Computed values

Calculations on AsCa4CsO3 in P-6m2 with DFT (PBE) yield a heat of formation of -1.88 eV atom⁻¹.
Calculations on CN2Ta2Ti in Cm with SevenNet-l3i5 (machine-learned potential) yield a heat of formation of -0.90 eV atom⁻¹.
Calculations on rhombohedral BaTiO3 in R3m (-4.5% uniaxial strain along [0001], other dimensions held) with DFT (PBEsol) (remark: doubtful) yield a mean distance to the closest neighbouring atom of 2.078 Å, a shortest O–X distance (X in the first shell) of 1.917 Å and a maximum first-shell bond length around oxygen of 1.917 Å.
In experiments on HfO2 (phase not stated), the smallest direct gap is 5.9 eV. Calculations on HfO2 in P42/nmc with DFT (PBEsol) yield a calculated lowest direct bandgap of 4.735 eV.
With SevenNet-l3i5 (machine-learned potential), we obtain for Ge2HfO8Sn in I-4 (uniaxial [001] strain of -0.8%) an E(ε) − E(0) of 0.394 meV/atom and a tension-positive uniaxial stress of -1.482 GPa.
With HSE06@PBE, we obtain for La2O6PbSn in R-3 a calculated bandgap energy of 3.75 eV.
Calculations on CuLiMn4S8 in F-43m (same cell size and shape as LiCuTi4S8) with r2SCAN meta-GGA yield a largest on-site spin moment of 3.519 Bohr magnetons.
With DFT (PBE), we obtain for ordered Cd0.25Zn0.75O in Cm (uniaxial [100] strain of +2%) an E(ε) − E(0) of 1.522 meV/atom and a tension-positive uniaxial stress of 1.905 GPa.
With DFT (PBE), we obtain for CoRuSi2 in P21 a total magnetic moment per atom of 0.24 μ_B/atom.
With DFT (PBEsol), we obtain for DyLiPd4 in F-43m (-1.5% biaxial strain parallel to (001)) a V/N of 16.9 Å3/atom.
Calculations on ordered Ba0.5Sr0.5Zr0.5Ti0.5O3 in Pmmm (uniaxial [010] strain of -1.6%) with CHGNet 0.3.0 (machine-learned potential) yield a V/N of 13.8 Å3/atom.
Calculations on PS7Sc3 in R3m (under an applied pressure of 4 GPa) with PET-MAD-S 1.6 (machine-learned potential) yield a V/N of 21.9 Å3/atom.
Calculations on PbZnTe2 in R-3m with r2SCAN meta-GGA yield a DOS within ~0.2 eV of EF of 0.130 states/eV per atom.
With MACE-MPA-0 (machine-learned potential), we obtain for ordered Hf0.5Ti0.5Si in Pmmm a heat of formation of -0.47 eV atom⁻¹.
With DFT (PBE), we obtain for CaMgS2 in R-3m a static dielectric constant ε0 of 14.1.
Calculations on AlAuGaSb3 in Imm2 with DFT (PBEsol) yield a DOS within ~0.2 eV of EF of 0.379 states/eV per atom.
Calculations on NbO5Ta in Pmn21 (+1.5% biaxial strain parallel to (001)) with DFT-LDA yield a calculated bandgap energy of 2.07 eV.
With RPBE, we obtain for ordered W0.5Mo0.5Co3 in P-6m2 (+0.5% biaxial strain parallel to (0001)) a DOS within ~0.2 eV of EF of 0.738 states/eV per atom, a spin polarization P close to the Fermi level of -8.28 % and a largest on-site spin moment of 0.313 Bohr magnetons.
As measured, MgO6V2 (C2/m) at ambient pressure has a volume of 11.28 Å³/atom (diffraction). Calculations on MgO6V2 in C2/m (under an applied pressure of 4 GPa) with PET-MAD-S 1.6 (machine-learned potential) yield a V/N of 10.6 Å3/atom.
Measurements on Sb2Se3 (Pnma) find a band gap of 1.2 eV (orthorhombic). With HSE06@PBE, we obtain for Sb2Se3 in Pnma a calculated bandgap energy of 1.19 eV.
With DFT (PBEsol), we obtain for B2 MnPd (+1.5% (001) biaxial strain, out-of-plane dimension fixed) a mean distance to the closest neighbouring atom of 2.668 Å, a shortest Mn–X distance (X in the first shell) of 2.668 Å and a maximum first-shell bond length around manganese of 2.668 Å.
Calculations on CdBe4STe4 in Imm2 with DFT (PBEsol) yield a CBM effective mass of 0.35 m0.
Calculations on ordered GaP0.5As0.5 in Cm (uniaxial [001] strain of -1.6%) with DFT (PBEsol) yield a CBM effective mass of 0.16 m0.
Calculations on ordered GeS0.75Se1.25 in C2 (-2% biaxial strain parallel to (001)) with PBE0@PBE yield a calculated lowest direct bandgap of 3.517 eV.
With DFT (PBE), we obtain for hexagonal Ni2P (uniaxial [0001] strain of -2.4%) (remark: doubtful) an E(ε) − E(0) of 1.915 meV/atom.
With DFT-LDA, we obtain for S5SeSn6 in Amm2 (-1% biaxial strain parallel to (001)) an E(ε) − E(0) of 2.152 meV/atom and a mean in-plane normal stress in the tension-positive convention of -1.519 GPa.
With r2SCAN+rVV10, we obtain for Pt3Cd3AlAs in Pmm2 a calculated bandgap energy of 0.00 eV.
Experimentally, Se2Zr (P-3m1) has a density of 5.47 g/cm³. With PBE+D3(BJ), we obtain for Se2Zr in Fm-3m a density of 5.958 g/cc, a mean distance to the closest neighbouring atom of 2.825 Å, a unit-cell parameter a of 6.525 Å and a minimum distance from Zr to any other atom of 2.825 Å.
With MACE-MPA-0 (machine-learned potential), we obtain for ordered W0.5Mo0.5 in R-3m an energy difference ΔE with respect to the P4/mmm phase of 391.7 meV/atom.
Calculations on CoMgO8V4 in F-43m (same cell size and shape as CoMgCr4O8) with DFT (PBEsol) yield a total magnetic moment per atom of 0.49 μ_B/atom.
Calculations on ordered NaCl0.5Br0.5 in R-3m (+2% biaxial strain parallel to (10-10)) with DFT (PBE) (remark: without LO-TO splitting) yield a maximum zone-center phonon frequency (no LO-TO splitting) of 195 cm^-1.
With DFT (PBE), we obtain for H4Na2Pt in I4/mmm (+1.5% biaxial strain parallel to (100)) a CBM effective mass of 0.51 m0.